Calculated properties

| compound | symmetry | case | functional | remark | calculated lowest direct bandgap [eV] | experiment |
|---|---|---|---|---|---|---|
| Rb2Pd3Se4 | Fddd | under uniaxial strain of -0.5% in the [010] direction | DFT-HSE06 | - | 1.846 | - |
| NaLiCl2 | R-3m | - | DFT-PBE | - | 5.449 | - |
| SnGeSb4Te8 | C2/m | +2% biaxial strain in the (100) plane | rev-vdW-DF2 | doubtful: the gap is so narrow that the bands may be crossed or inverted | 0.067 | - |
| Sc2AlN3 | C2/c | +1.5% biaxial strain in the (100) plane | DFT-PBE | - | 1.551 | - |
| ScInN2 | P-3m1 | - | DFT (LDA) | - | 1.009 | - |
| NaBS2 | P21/c | +1.5% biaxial strain in the (001) plane | DFT-PBEsol | - | 2.051 | - |
| Al2S3 | R-3c | +3% (0001) biaxial strain | DFT-PBEsol | - | 2.386 | unstrained Al2S3 (P61): band gap = 4.1 eV |
| ScSn2BiO6 | Imm2 | under an applied pressure of 2 GPa | DFT-PBE | - | 0.902 | - |
| Sr2ZrSnO6 | I4/m | - | HSE06@PBE | - | 6.126 | - |
| MoSSe | - | 2D slab | DFT-PBE | - | 1.553 | - |
| GeSi3O8 | C2 | -1.6% biaxial strain in the (001) plane | HSE06@PBE | - | 6.774 | - |
| Sc4In3N7 | R-3m | R-3m site ordering, fraction of unlike pairs = 14% | WC | - | 0.941 | - |
| MgZnO2 | P-4m2 | -1% (001) biaxial strain | HSE06@PBE | - | 3.604 | MgZnO2 (alloy, P63mc): band gap = 4.5 eV (film) |
| HfTiSi2C4 | P3m1 | (0001) biaxial strain, ε∥ = +3%, ε⊥ = 0 | B3LYP | - | 2.465 | - |
| GaBP2 | P-6m2 | - | rVV10 | - | 0.704 | - |
| CaMgNH | I4_1md | (100) biaxial strain, ε∥ = +1.5%, ε⊥ = 0 | DFT-PBE | - | 1.655 | - |
| TlTaS3 | Pnma | - | HSE06@PBE | - | 1.280 | optical gap = 0.78 eV (at an unstated temperature) |
| Au2BiAsO8 | C2 | on the lattice of Au2SbAsO8 | SCAN | - | 1.419 | - |
| LiH2N | I-4 | - | HSE06@PBE | - | 5.199 | - |
| NaBeSb | P6_3/mmc | -2.4% (0001) biaxial strain | GW (G0W0 from PBE) | - | 2.014 | - |
| cotunnite-type CaF2 | - | -3% strain along [010], no Poisson relaxation | DFT-PBEsol | - | 7.878 | unstrained CaF2 (fluorite, Fm-3m): smallest direct gap = 11.7 eV (single crystal, Γ15-Γ1 interband transition, above exciton peak, reflection spectra) |
| B4N3P | P-6m2 | - | HSEsol | - | 0.387 | - |
| SnGeO4 | Cmmm | +3% uniaxial strain along [001], other dimensions held | mBJ | - | 2.453 | - |
| B4 ZnO | - | strained +1.8% in shear between [1-100] and [0001] | PBE0@PBE | - | 3.161 | unstrained ZnO (wurtzite, P63mc): band gap = 3.35 eV (300 K, direct) |
| HgNI | P2_1/c | under an applied pressure of 4 GPa | AM05 | doubtful: the gap is so narrow that the bands may be crossed or inverted | 0.703 | - |
| chalcopyrite ZnSiAs2 | - | -1% (001) biaxial strain | PBE0@PBE | - | 2.528 | unstrained ZnSiAs2 (I-42d): smallest direct gap = 2.13 eV (300 K, A transition, electroreflectance) |
| ScTaN2F2 | P-4m2 | - | GW (G0W0 from PBE) | - | 4.061 | - |
| Ga2CS | P3m1 | (10-10) biaxial strain, ε∥ = +3.6%, ε⊥ = 0 | HSE06@PBE | - | 1.707 | - |
| GeSi2N4 | Pm | +3% (001) biaxial strain | DFT-PBE | - | 3.559 | - |
| beta-CsCl | - | under uniaxial strain of -0.5% in the [111] direction | DFT-PBE | - | 4.783 | unstrained CsCl (Pm-3m): band gap = 8.3 eV |
| Sc3InN4 | R-3m | +2.4% uniaxial strain along [0001] | WC | - | 1.502 | - |
| HfSn3S2Se6 | P3m1 | +1.6% (0001) biaxial strain | GW (G0W0 from PBEsol) | - | 1.467 | - |